strontium zincate (Pnma); GGA-PBEsol; cell length a 5.807 Å; b 3.326 Å; c 11.28 Å; crystal density 5.641 g cm⁻³; average nearest-neighbour interatomic distance 2.108 Å; vs measured: a = 5.84, b = 3.35, c = 11.37 Å (diffraction, on the paper's own axes)
ordered Sc0.5Ga0.5N (Cm), ε_biax = -0.75% in the (001) plane; DFT-LDA; cell length a 11.24 Å; b 3.329 Å; c 7.719 Å; crystal density 4.954 g cm⁻³; average nearest-neighbour interatomic distance 1.962 Å; smallest first-neighbour distance of scandium 2.021 Å
Zr2CN (C2/m), ε_biax = +1.2% in the (001) plane; GGA-PBE; cell length a 11.05 Å; b 3.333 Å; c 5.667 Å; crystal density 6.740 g cm⁻³; average nearest-neighbour interatomic distance 2.321 Å; smallest first-neighbour distance of zirconium 2.321 Å
Lu4NiAl12 (Im-3m); GGA-PBE; cell length a 8.501 Å
Ni2PF (R-3m); GGA-PBEsol; cell length a 2.823 Å; c 18.70 Å; crystal density 6.460 g cm⁻³; average nearest-neighbour interatomic distance 2.232 Å
GaAlAs2 (Cm), +1% biaxial strain in the (001) plane; r²SCAN; cell length a 15.04 Å; b 4.040 Å; c 9.494 Å; crystal density 4.429 g cm⁻³; average nearest-neighbour interatomic distance 2.458 Å; smallest first-neighbour distance of aluminum 2.457 Å
Cd3InAlO6 (R3m), external pressure of 10 GPa; GGA-PBEsol; cell length a 3.342 Å; c 44.67 Å; crystal density 6.629 g cm⁻³; average nearest-neighbour interatomic distance 2.074 Å
epsilon-Cu3Sn (Pmmn), uniaxially strained by -1% along [001]; GGA-PBEsol; cell length a 4.280 Å; b 5.465 Å; c 4.735 Å; crystal density 9.277 g cm⁻³; average nearest-neighbour interatomic distance 2.604 Å; smallest first-neighbour distance of tin 2.691 Å; vs measured: Cu3Sn (Pmmn): a = 4.32, b = 5.49, c = 4.74 Å (diffraction, on the paper's own axes); unstrained Cu3Sn (orthorhombic Cu3Ti type, Pmmn): density 8.9 g/cm³